Calculated properties

HSE predicts that ordered Ba1.5Sr0.5GeO4 (Amm2, orthorhombic) has a volume of 14.4 Å³/atom. PET-OMAD-S (machine-learned potential) predicts that Lu3Ru2Al (P4/mmm, tetragonal) ((001) in-plane biaxial strain of -2.4%) has an energy relative to the unstrained cell of 11.65 meV/atom and a mean in-plane stress, positive in tension of -3.944 GPa. r2SCAN+SOC gives Pd3TaTeSe7 (Pm, monoclinic) (under uniaxial strain of +2.4% in the [001] direction, other dimensions fixed) a calculated band gap of 0.00 eV. rSCAN gives permingeatite (Cu3SbSe4) a density of states within about 0.2 eV of the Fermi level of 0.254 states/eV per atom. GGA-PBEsol gives Cs2ZnI4 (P21/m) a mean distance from the Zn site to its 4 nearest neighbours of 2.605 Å. GGA-PBEsol predicts that ordered Hf0.75Zr0.25Fe (I4/mmm, tetragonal) (50% unlike-species pairs, I4/mmm ordering) (remark: doubtful: two programs disagree under PBEsol) has a formation energy of -0.34 eV/atom. HSE gives BaAgSbO4 (P-42c, tetragonal) a calculated band gap of 3.05 eV. HSE predicts that MoRuSi (P-6m2, hexagonal) (cell parameters taken from MoRuGe) has a density of states within about 0.2 eV of the Fermi level of 0.247 states/eV per atom and a mean Fermi velocity of 6.969 10⁵ m/s. In the lab, C9H5N (P-1) at ambient pressure shows a volume of 11.28 Å³/atom (120 K, diffraction). r2SCAN+D3(BJ) gives C9H5N (P-1, triclinic) (under 1 GPa) a volume of 10.0 Å³/atom. mBEEF gives CoPdB2 (Pmc21, orthorhombic) (cell parameters taken from CoNiB2) a density of states within about 0.2 eV of the Fermi level of 0.482 states/eV per atom. r²SCAN gives HfVMo2N4 (P3m1, trigonal) ((0001) in-plane biaxial strain of -1%) a volume of 10.0 Å³/atom. PBEsol+D3 predicts that carbon diselenide (CSe2) (Pbcn, orthorhombic) has a hole mass (harmonic mean over directions) of 1.023 m_e.